Volume, by material and method

C2H4N8O6 (P-1)
- experiment: 10.76 Å³/atom (100 K, diffraction)
- calculated, r2SCAN+rVV10: 10.28 Å³/atom

PbFCl-type PbIF
- experiment: 26.33 Å³/atom (293 K, diffraction)
- calculated, r2SCAN+rVV10: 26.3 Å³/atom
- calculated, LDA: 24.72 Å³/atom
- calculated, vdW-DF-cx: 25.95 Å³/atom
- calculated, PBE: 30.01 Å³/atom
- calculated, HSE06: 29.15 Å³/atom
- calculated, PBEsol: 26.18 Å³/atom
- calculated, PET-OMAD-S (machine-learned potential): 26.44 Å³/atom
- calculated, r2SCAN: 27.73 Å³/atom

CsBiSiS4 (P21/c)
- experiment: 27.98 Å³/atom (153 K, diffraction)
- calculated, r2SCAN: 29.21 Å³/atom
- calculated, r2SCAN+rVV10: 27.9 Å³/atom

MnC6O6N2H6S2F6 (P-1)
- experiment: 12.84 Å³/atom (110 K, diffraction)
- calculated, r2SCAN+U+rVV10: 11.65 Å³/atom